## Pb3S2Se in P4/mmm, no. 123
r²SCAN results
theoretical largest energy gap near the Fermi level: 0.574 eV
theoretical occupied-unoccupied gap: 0.574 eV

## wolframite InTaO4, P_O defect (next to 1 In and 2 Ta), 12.5% P
GGA-PBEsol results
theoretical largest energy gap near the Fermi level: 0.521 eV
theoretical occupied-unoccupied gap: 0.000 eV

## SiCl2 in Pnma, Bi substituting for Si, 1 in 8
r2SCAN+D3(BJ) results
remark: doubtful
theoretical largest energy gap near the Fermi level: 1.665 eV

## NiAs-type BaO in P63/mmc, Lu substituting for Ba, 1 in 18
HSE results
remark: doubtful: the k-mesh, or the interpolation on it, may be too coarse
theoretical largest energy gap near the Fermi level: 3.485 eV
measured: undoped BaO (rocksalt, Fm-3m): band gap 4.0 eV

## delafossite CuInO2 in R-3m, no. 166, Be_In defect, 1 in 7
HSE results
theoretical largest energy gap near the Fermi level: 1.119 eV
theoretical occupied-unoccupied gap: 0.000 eV
net μ_spin per cell: 1 μ_B
highest spin moment of any atom: 0.283 μ_B

## LiScPdSn in F-43m
r²SCAN results
theoretical largest energy gap near the Fermi level: 0.484 eV
theoretical occupied-unoccupied gap: 0.484 eV

## Rb2Ag2GeS4 in C2/c, P substituting for S (site 2 of 2), 1 in 16
HSE results
theoretical largest energy gap near the Fermi level: 1.375 eV
theoretical occupied-unoccupied gap: 1.330 eV
net μ_spin per cell: 1 μ_B
highest spin moment of any atom: 0.348 μ_B

## Ba3CaGe2O8 in P-3m1, no. 164, Cl_O defect (2-fold site), 1 in 16
r²SCAN results
theoretical largest energy gap near the Fermi level: 2.262 eV
theoretical occupied-unoccupied gap: 1.132 eV

## BaSrSe2O8 in R-3, no. 148, N_O defect (4-fold site), 12.5% N
GGA-PBEsol results
theoretical largest energy gap near the Fermi level: 2.273 eV
theoretical occupied-unoccupied gap: 0.460 eV

## In3Ga2P4As in I-4m2
HSE results
theoretical largest energy gap near the Fermi level: 1.388 eV
theoretical occupied-unoccupied gap: 1.388 eV

## CuAu-ordered CuInS2, Pt_In defect, 1 in 8
HSE results
remark: doubtful: the moment doesn't fit the electron count, so bands are partly filled on this k-mesh
theoretical largest energy gap near the Fermi level: 0.352 eV
theoretical occupied-unoccupied gap: 0.000 eV
net μ_spin per cell: 1.247 μ_B
highest spin moment of any atom: 0.681 μ_B
measured: undoped CuInS2 (chalcopyrite, I-42d): band gap 1.5 eV (298 K)

## pinchite (Hg5O4Cl2), S_O defect, 1 in 16
HSE results
theoretical largest energy gap near the Fermi level: 1.529 eV
theoretical occupied-unoccupied gap: 1.529 eV

## K2PdS2 in Immm, Sb substituting for Pd, 1 in 7
DD-RSH-CAM results
theoretical largest energy gap near the Fermi level: 1.791 eV
theoretical occupied-unoccupied gap: 1.791 eV
net μ_spin per cell: 1 μ_B
highest spin moment of any atom: 0.247 μ_B

## GeBi2Te4 in R-3m, no. 166, Lu_Bi defect, 1 in 8
mTASK results
theoretical largest energy gap near the Fermi level: 1.266 eV
theoretical occupied-unoccupied gap: 1.266 eV
measured: undoped GeBi2Te4 (R-3m): band gap 0.2 eV (0 K)

## BaP10 in Cmc2_1, no. 36, Na_Ba defect, 1 in 6
HSE results
theoretical largest energy gap near the Fermi level: 1.872 eV
theoretical occupied-unoccupied gap: 0.000 eV

## Ta3N5 in Cmcm, no. 63, Ru_Ta defect (site 2 of 2), 1 in 18
HSE results
theoretical largest energy gap near the Fermi level: 1.437 eV
theoretical occupied-unoccupied gap: 1.437 eV
net μ_spin per cell: 3 μ_B
highest spin moment of any atom: 1.659 μ_B

## ordered GaP0.25As0.75 in P-4m2, no. 115, Si_P defect, 1 in 4
r²SCAN results
theoretical largest energy gap near the Fermi level: 1.179 eV
theoretical occupied-unoccupied gap: 0.000 eV
measured: GaP0.25As0.75 (alloy, F-43m): band gap 1.72 eV (film, photoluminescence)

## BaMgAsH in P4/nmm, neutral As vacancy, 32-atom cell
GGA-PBEsol results
theoretical largest energy gap near the Fermi level: 0.837 eV
theoretical occupied-unoccupied gap: 0.000 eV

## Po2Bi2Se in R-3m, no. 166, neutral Se_Bi defect, 35-atom cell
HSE06+D3(BJ) results
theoretical largest energy gap near the Fermi level: 0.470 eV
theoretical occupied-unoccupied gap: 0.000 eV

## Hg2Mo2O7 in P-1, no. 2, Cd_Hg defect (site 2 of 2), 1 in 8
HSE results
theoretical largest energy gap near the Fermi level: 2.960 eV
theoretical occupied-unoccupied gap: 2.960 eV

## γ-Mg2GeO4, Sr_Mg defect, 1 in 8
HSE results
theoretical largest energy gap near the Fermi level: 4.505 eV
theoretical occupied-unoccupied gap: 4.505 eV
measured: Mg2GeO4 (spinel, Fd-3m): optical gap 5.1 eV (film, spectroscopic ellipsometry)

## petedunnite (CaZnSi2O6) in C2/c, no. 15
DD-r2SCANH results
theoretical largest energy gap near the Fermi level: 8.090 eV
theoretical occupied-unoccupied gap: 8.090 eV

## BaSr2Hf3O9 in P4/mmm, no. 123, Y_Hf defect (site 1 of 2), 1 in 6
HSE results
theoretical largest energy gap near the Fermi level: 4.709 eV
theoretical occupied-unoccupied gap: 0.000 eV

## CrPO5 in Cc, no. 9
HSEsol results
theoretical largest energy gap near the Fermi level: 3.336 eV
theoretical occupied-unoccupied gap: 3.336 eV
highest spin moment of any atom: 0.900 μ_B